crystal	space group	case	experiment	functional	result
CuGeO₃	P2₁/c	-	-	r2SCAN+U	largest atomic moment 0.71 μB; magnetisation 0.00 T; lead of parallel spins over the best other order -1 meV per magnetic atom
Lu₃Mg₂CrS₈	R3̄m	-	-	r²SCAN	volume 22.3 Å³ per atom
Cs2LiNbS4	Fddd	-	-	DD-r2SCANH with spin-orbit coupling	excess of the least direct gap over the band gap by DD-r2SCANH 0.00 eV
Fe₅CoGa₂	P4̄m2	-	-	r²SCAN	mean ε2 of the transitions between bands from 800 to 2500 nm 19.1; mean absorption of a small sphere in water from 700 to 1350 nm 6.8 μm² per μm³; mean absorption of a small sphere in water from 400 to 700 nm 15.9 μm² per μm³
YInTe₃	Ama2	-	-	r²SCAN	computed band gap 1.16 eV
MnNi₃Ga	C2/c	-	-	r²SCAN	magnetic moment 0.00 μB per atom
Cu₂CdSiSe₂S₂	C2	-	-	r²SCAN	lattice thermal conductivity in its best direction at 300 K by the Boltzmann equation in r2SCAN 3.53 W/(m K)
Ni₇PdGe₈(110)	P1̄	no spin	-	r²SCAN	surface energy 1.38 J/m²
K₂ZnSnTe₄	I4̄2m	-	-	r2SCAN+rVV10	magnetic moment 0.00 μB per atom
CuAlGeSe₄	I4̄	-	-	r2SCAN+rVV10 with independent particles and HSE06's gap	spread of the onset of absorption between polarisations 0.16 eV; electronic permittivity by independent particles 7.75; limiting solar efficiency of a film 500 nm thick 17.6 %; absorption coefficient at 589 nm 0.00 per μm
ScAsS3	P21/m	-	-	r2SCAN+D4	density 3.33 g/cm³; energy above competing phases 51 meV/atom
α-BaZn₂As₂	-	-	-	phonons at Γ and the response to a field (r2SCAN)	static permittivity, as AMSET was given it 22.7; polar phonon's effective energy 21 meV
Heusler Co2MnSi	Fm-3m	-	volume 11.09 Å³/atom (diffraction)	r²SCAN	volume 10.9 Å³ per atom
HfTe	P4/nmm	-	-	optB86b-vdW	volume 24.3 Å³ per atom
Na₃HfNbSi₃O₁₂	Cc	-	-	HSE	computed band gap 4.93 eV
ZnBe2Te3	Cc	-	-	derived from AMSET without the carriers' screening of phonons (r2SCAN's bands fitted to HSE06's, with spin-orbit coupling), and from the phonons' Boltzmann equation (r2SCAN)	peak figure of merit with holes at 900 K for the lattice scaled from 300 K 0.287